We ran DFT-PBEsol on Ti6In2N (space group P-3m1) and found that its formation energy is -0.6 eV/atom.

When a (311)-oriented surface of Ag (metallic silver) (4.9 Å thick layer) is calculated with HISS (remark: doubtful: it includes the strain energy of another functional's geometry), the surface energy is 0.9 J/m2. When Ag (Fm-3m) is measured, the mean surface energy is 1.1 J/m² (solid-vapour, at the melting point).

When Mn4N (tetramanganese nitride) (space group Pm-3m) is calculated with DFT (LDA), the density of states within about 0.4 eV of the Fermi level is 1.041 states/eV per atom, the spin polarisation near the Fermi level is 35.63 % and the largest spin moment on one atom is 2.411 μB. Experimentally, Mn4N (Pm-3m) has an ordered moment of 3.85 μB (ε, for Mn, 77 K, Mn I site, neutron diffraction).

When a (101)-oriented surface of BaCaAsF (space group P4/nmm) (8.4 Å thick layer) is calculated with DFT (r2SCAN) (remark: doubtful: the cells may differ in a second way, such as a distortion that only some of them made, so their differences needn't come from the stated change), the surface energy is 0.4 J/m2.

We ran SevenNet-0+D3(BJ) (machine-learned potential) on a (10-10)-oriented surface of ordered Ba0.5Ca0.5F (space group R-3m) (7.5 Å thick layer) and found that its surface energy is 0.4 J/m2.

When the point defect Ga_{Sb}^× in Hf3Ti7Ga3Sb3 (space group P-62m) (32-site supercell, all Δμ = 0 relative to the elemental phases) is calculated with PET-OMat-S (machine-learned potential), the formation energy is 0.3 eV.

We ran PET-OMat-S (machine-learned potential) on La2YIn3Te6 (space group C2/m) and found that its lowest optical phonon at the zone centre (negative if imaginary) is 40.87 cm⁻¹.

We ran hybrid DFT (HSE06) on S substituting for Se in La2AsSe (space group P4/mmm) (1 in 8) and found that its density of states within about 0.4 eV of the Fermi level is 0.300 states/eV per atom.

We ran DFT (LDA) on Heusler NbCo2Al (space group Fm-3m) and found that its density of states within about 0.4 eV of the Fermi level is 0.802 states/eV per atom, its spin polarisation near the Fermi level is 0.28 % and its largest spin moment on one atom is 0.749 μB. Experiment gives NbCo2Al (Fm-3m) an ordered moment of 0.67 μB (for Co).

When the point defect V_{S}^× in tavorite LiFeSO4F (space group P-1) (calculated in a cell of 32 atoms) is calculated with PBEsol+DMFT, the largest lasting moment of a d shell in the paramagnet is 4.786 μB and the largest instantaneous moment of a d shell is 4.806 μB.

We ran DFT (r2SCAN) on a (010)-oriented surface of V4Cr3 (space group Cm) (4.3 Å thick layer) and found that its work function is 3.8 eV.

We ran DFT (LDA) on FeIrMnAl (space group F-43m) (remark: doubtful) and found that its magnetocrystalline anisotropy (positive for an easy axis) is 0.000 meV/atom, its magnetocrystalline anisotropy per volume (positive for an easy axis) is 0.000 MJ/m³ and its orbital moment of the most magnetic element is -0.043 μB.

We ran DFT (r2SCAN) on a (111)-oriented surface of Ba2OsH6 (space group Fm-3m) (18.4 Å thick layer) and found that its electron affinity is 0.6 eV.

We ran r²SCAN+SOC on the point defect Ti_{Ta} in Ta4CuGa (space group P4/mcc) (substitution level 1/16) (remark: doubtful: it includes the strain energy of another functional's geometry) and found that its substitution energy is -0.1 eV.

We ran PET-OMAD-S (machine-learned potential) on SrAgCu (space group P-6m2) and found that its lowest optical phonon at the zone centre (negative if imaginary) is 96.67 cm⁻¹.

We ran r²SCAN+rVV10 on a sheet of CuP2BiSe6 (space group R-3) (1 layer) (remark: doubtful) and found that its ionization energy is 6.0 eV.